Calculated properties

Rb2SrSnS4 (space group I-42m) by r2SCAN → theoretical density 3.556 g/cc, mean distance to the closest neighbouring atom 2.711 angstrom, a 8.018 angstrom, lattice parameter c 7.345 angstrom, average Rb-site bond length (14 nearest neighbors) 3.676 angstrom
half-Heusler ZrRhSb by r2SCAN → theoretical density 8.396 g/cc, mean distance to the closest neighbouring atom 2.727 angstrom, a 6.299 angstrom, average Zr-site bond length (4 nearest neighbors) 2.727 angstrom; vs measured: a = 6.261 Å
LiSrSb (space group P4/nmm) by HSE06 → theoretical density 4.322 g/cc, mean distance to the closest neighbouring atom 3.033 angstrom, a 4.744 angstrom, lattice parameter c 7.385 angstrom, average Sb-site bond length (4 nearest neighbors) 2.879 angstrom
Zr4AsC2S (space group P-6m2) by r2SCAN → theoretical density 6.435 g/cc, mean distance to the closest neighbouring atom 2.439 angstrom, a 3.453 angstrom, lattice parameter c 12.39 angstrom, average C-site bond length (6 nearest neighbors) 2.348 angstrom
HfWN2 (space group P-6m2) by r2SCAN → theoretical density 12.91 g/cc, mean distance to the closest neighbouring atom 2.096 angstrom, a 3.631 angstrom, lattice parameter c 4.398 angstrom, average Hf-site bond length (5 nearest neighbors) 2.137 angstrom
CrVCoSi (space group F-43m) by PBEsol → theoretical density 7.091 g/cc, mean distance to the closest neighbouring atom 2.435 angstrom, a 5.625 angstrom, average V-site bond length (8 nearest neighbors) 2.435 angstrom
magnesium orthogermanate (Mg2GeO4) (space group Fd-3m), ε_[001] = -1.5%, uniaxial by HSE06 → theoretical density 4.414 g/cc, mean distance to the closest neighbouring atom 1.853 angstrom, shortest Ge–X distance (X in the first shell) 1.776 angstrom, longest Ge bond length in the first coordination shell 1.776 angstrom, average strain perpendicular to the loading direction 0.446 %; vs measured: unstrained Mg2GeO4 (spinel, Fd-3m): density = 4.389 g/cm³ (single crystal, 298 K)
BaCaAg2AsP (space group C2/m) by r2SCAN → theoretical density 5.732 g/cc, mean distance to the closest neighbouring atom 2.792 angstrom, a 18.34 angstrom, unit-cell parameter b 4.481 angstrom, lattice parameter c 7.765 angstrom, lattice parameter β (conventional cell) 115.0 °
HfGeN2O (space group I4mm) by r2SCAN → theoretical density 6.468 g/cc, mean distance to the closest neighbouring atom 1.891 angstrom, a 3.816 angstrom, lattice parameter c 10.41 angstrom, average Ge-site bond length (5 nearest neighbors) 1.960 angstrom
Tl2Ga2S3Te (space group P3m1) by r2SCAN+D3(BJ) → theoretical density 5.971 g/cc, mean distance to the closest neighbouring atom 2.552 angstrom, a 3.900 angstrom, lattice parameter c 16.30 angstrom, average Tl-site bond length (4 nearest neighbors) 2.591 angstrom
BaAg2Cl8 (space group I422) by PBEsol → theoretical density 3.425 g/cc, mean distance to the closest neighbouring atom 2.377 angstrom, a 7.004 angstrom, lattice parameter c 12.58 angstrom, mean radius of the first coordination shell around the chlorine site 2.303 angstrom
zinc-blende magnesium selenide (space group F-43m), -1.2% (001) biaxial strain by r2SCAN → theoretical density 3.302 g/cc, mean distance to the closest neighbouring atom 2.565 angstrom, shortest Se–X distance (X in the first shell) 2.565 angstrom, longest Se bond length in the first coordination shell 2.565 angstrom, lattice strain Δd/d0 of the (001) planes 1.601 %; vs measured: unstrained MgSe (halite type, Fm-3m): density = 4.27 g/cm³
Zr2HfN (space group Immm) by r2SCAN → theoretical density 8.591 g/cc, mean distance to the closest neighbouring atom 2.231 angstrom, a 3.349 angstrom, unit-cell parameter b 4.386 angstrom, lattice parameter c 9.868 angstrom, average Hf-site bond length (2 nearest neighbors) 2.193 angstrom
Hf2RuCu (space group Fm-3m), -1.6% uniaxial strain along [110] by r2SCAN → theoretical density 12.88 g/cc, mean distance to the closest neighbouring atom 2.780 angstrom, shortest Hf–X distance (X in the first shell) 2.779 angstrom, longest Hf bond length in the first coordination shell 2.812 angstrom, average strain perpendicular to the loading direction 0.591 %
Ti5Nb (space group P-62m) by r2SCAN → theoretical density 5.252 g/cc, mean distance to the closest neighbouring atom 2.899 angstrom, a 5.075 angstrom, lattice parameter c 4.710 angstrom, average Nb-site bond length (12 nearest neighbors) 2.915 angstrom
BaSrTiSeS3 (space group P21) by HSE06 → theoretical density 3.743 g/cc, mean distance to the closest neighbouring atom 2.501 angstrom, a 6.913 angstrom, lattice parameter c 8.716 angstrom, lattice parameter β (conventional cell) 108.2 °, avg. NN distance (S) 2.239 angstrom
In3Ga2Al2P7 (space group I-4m2) by HSE06 → theoretical density 3.963 g/cc, mean distance to the closest neighbouring atom 2.427 angstrom, a 3.990 angstrom, lattice parameter c 39.72 angstrom, average P-site bond length (4 nearest neighbors) 2.450 angstrom
BaZn2Sb (space group P4mm) by r2SCAN → theoretical density 5.554 g/cc, mean distance to the closest neighbouring atom 2.943 angstrom, a 4.218 angstrom, lattice parameter c 6.551 angstrom, average Zn-site bond length (6 nearest neighbors) 2.913 angstrom
LuScAl2O6 (space group R3) by r2SCAN → theoretical density 6.184 g/cc, mean distance to the closest neighbouring atom 1.924 angstrom, a 5.143 angstrom, lattice parameter c 13.01 angstrom, average distance from Sc to its 6 nearest neighbors 2.145 angstrom, average distance from Al to its 6 nearest neighbors 1.911 angstrom
MnNb (space group Pm-3m) by r2SCAN → theoretical density 8.639 g/cc, mean distance to the closest neighbouring atom 2.643 angstrom, a 3.052 angstrom, average Mn-site bond length (8 nearest neighbors) 2.643 angstrom
CrAgTe4 (space group P2/m) by r2SCAN (remark: not the ground state) → theoretical density 6.487 g/cc, mean distance to the closest neighbouring atom 2.740 angstrom, a 5.558 angstrom, unit-cell parameter b 4.106 angstrom, lattice parameter c 7.520 angstrom, lattice parameter β (conventional cell) 91.25 °
Ba2MnO2Cl2 (space group I4/mmm) by r2SCAN+rVV10 (remark: not the ground state) → theoretical density 5.004 g/cc, mean distance to the closest neighbouring atom 2.515 angstrom, a 4.265 angstrom, lattice parameter c 15.78 angstrom, average Ba-site bond length (4 nearest neighbors) 2.755 angstrom
SrMgO2 (space group P3121) by r2SCAN → theoretical density 3.906 g/cc, mean distance to the closest neighbouring atom 2.070 angstrom, a 5.693 angstrom, lattice parameter c 6.540 angstrom, average Mg-site bond length (4 nearest neighbors) 1.951 angstrom
CrVO4-type gallium phosphate (space group Cmcm) by r2SCAN → theoretical density 4.426 g/cc, mean distance to the closest neighbouring atom 1.591 angstrom, a 5.191 angstrom, unit-cell parameter b 7.672 angstrom, lattice parameter c 6.206 angstrom, average P-site bond length (4 nearest neighbors) 1.540 angstrom; vs measured: GaPO4 (trigonal (quartz form), P3121): density = 3.54 g/cm³ (X-ray density)
tin diselenide (SnSe2) (space group P-4m2) by rev-vdW-DF2 → theoretical density 5.058 g/cc, mean distance to the closest neighbouring atom 2.579 angstrom, a 3.935 angstrom, lattice parameter c 5.866 angstrom, average Sn-site bond length (4 nearest neighbors) 2.579 angstrom; vs measured: SnSe2 (trigonal, P-3m1): density = 6.01 g/cm³
CdHg3Zn2Se6 (space group P3m1) by r2SCAN → theoretical density 6.746 g/cc, mean distance to the closest neighbouring atom 2.560 angstrom, a 4.229 angstrom, lattice parameter c 20.96 angstrom, average Se-site bond length (4 nearest neighbors) 2.603 angstrom
K2TaBiO6 (space group Fm-3m) by HSE06 → theoretical density 7.005 g/cc, mean distance to the closest neighbouring atom 2.168 angstrom, a 8.118 angstrom, average K-site bond length (3 nearest neighbors) 2.870 angstrom
Cu4Hg2SiGeS8 (space group Pm) by HSE06 → theoretical density 5.287 g/cc, mean distance to the closest neighbouring atom 2.266 angstrom, a 6.315 angstrom, unit-cell parameter b 7.681 angstrom, lattice parameter c 6.557 angstrom, lattice parameter β (conventional cell) 90.06 °
niobium disulfide (NbS2) (space group P63/mmc) by r2SCAN+D3(BJ) → theoretical density 4.549 g/cc, mean distance to the closest neighbouring atom 2.472 angstrom, a 3.352 angstrom, lattice parameter c 23.57 angstrom, average S-site bond length (3 nearest neighbors) 2.472 angstrom; vs measured: NbS2 (phase not stated): density = 4.4 g/cm³
CsCl-type InLa by PBEsol → theoretical density 7.131 g/cc, mean distance to the closest neighbouring atom 3.373 angstrom, a 3.895 angstrom, average In-site bond length (8 nearest neighbors) 3.373 angstrom; vs measured: a = 3.985 Å (CsCl type, 298 K)
Mg2ZnAsClI2 (space group Pm) by r2SCAN → theoretical density 3.518 g/cc, mean distance to the closest neighbouring atom 2.522 angstrom, a 7.152 angstrom, unit-cell parameter b 4.191 angstrom, lattice parameter c 7.531 angstrom, lattice parameter β (conventional cell) 91.28 °
BaPdHgGa (space group R3m) by r2SCAN → theoretical density 8.167 g/cc, mean distance to the closest neighbouring atom 2.889 angstrom, a 4.526 angstrom, lattice parameter c 17.68 angstrom, average Hg-site bond length (6 nearest neighbors) 2.875 angstrom